{"compound": "Hf₂Nb₇", "space_group": "C2/m", "method": "PBEsol", "volume [Å^3/atom]": 18.3}
{"compound": "KZrF₅", "space_group": "Immm", "system": "biaxially strained by -1% in the (001) plane", "method": "r2SCAN", "volume [Å^3/atom]": 19.8, "observed": "unstrained KZrF5 (P-1): volume 13.64 Å³/atom (293 K, diffraction)"}
{"compound": "MgInSc₂Ni", "space_group": "Cmcm", "method": "r2SCAN", "volume [Å^3/atom]": 19.7}
{"compound": "nickel selenide (NiSe)", "space_group": "Fm3̄m", "method": "HSE06", "volume [Å^3/atom]": 15.0, "observed": "NiSe (P63/mmc): volume 15.55 Å³/atom (diffraction)"}